Computed values

crystal	space group	case	method	remark	result	measured
Pd2HgAg	C2/m	-	DFT (PBE)	-	average distance from the Hg site to its 12 nearest neighbors 2.904 Å	-
Ir3Ni5Ge2Si6	Pm, No. 6	-2% biaxial strain in the (001) plane	DFT (PBE)	-	average volume per atom 13.4 Å3/atom	-
RuCoAl2	P4/mmm, No. 123	-2.4% biaxial strain in the (001) plane	DFT-LDA	-	average volume per atom 11.7 Å3/atom	-
HfSeTe	-	sheet, -1% biaxial strain in its plane	PET-OMat-S (machine-learned potential)	-	E_strain 1.652 meV per atom; avg. in-plane σ_2D (tension > 0) -0.604 N/m	-
SnSi3	Fmm2, No. 42	+3% uniaxial strain along [001]	PET-MAD-S 1.6 (machine-learned potential)	-	average volume per atom 25.1 Å3/atom	-
CoAgCu	Imm2, No. 44	at 6 GPa	DFT (PBEsol)	-	d_max from Cu to its first coordination shell 2.859 Å; ΔV/V_0 -3.481 %	-
Ga3AlN4	P3m1	-0.75% uniaxial strain along [0001]	HSE06@PBE	-	calculated smallest direct gap 3.478 eV	Ga3AlN4 (alloy, P63mc): band gap 3.95 eV (film, 106 nm, 300 K, spectroscopic ellipsometry)
4H-Ge	P63/mmc	at 3 GPa	PBE0	-	calculated smallest direct gap 1.320 eV	-
GaAlN2	P3m1	-2.4% biaxial strain in the (11-20) plane	CHGNet 0.3.0 (machine-learned potential)	-	average volume per atom 10.9 Å3/atom	-
W4Re	R-3m, No. 166	-	DFT (PBE)	-	electronic DOS in a window of about ±0.2 eV centered on the Fermi energy 0.657 states/eV per atom	-
NbPtSe2Te2	P2/m, No. 10	-	optB88-vdW	-	average volume per atom 26.9 Å3/atom	-
Hf6V8Fe8Si7	Fm-3m, No. 225	-	DFT (PBE)	-	average volume per atom 14.2 Å3/atom	-
WAsBr	-	free-standing 2D crystal	SCAN	doubtful	IP 6.10 eV	-
Mg2CdFeO4	P4/mmm, No. 123	at 5 GPa	DFT (PBE)	-	electronic DOS in a window of about ±0.2 eV centered on the Fermi energy 0.379 states/eV per atom; spin polarization near the Fermi level -70.53 %; maximum local spin moment 2.559 Bohr magnetons	-
ZrPbH3	Cmcm, No. 63	-	DFT (PBEsol)	doubtful: it includes the strain energy of another functional's geometry	ΔH_f -0.17 eV/atom	-
Sn2Si3Ge5	Imm2	-1.5% uniaxial strain along [010]	DFT-LDA	-	average volume per atom 22.8 Å3/atom	-